DFT results

NdTe in Fm-3m, No. 225 | PBEsol | volume 30.8 Å³/atom; vs experiment: volume = 30.69 Å³/atom (diffraction)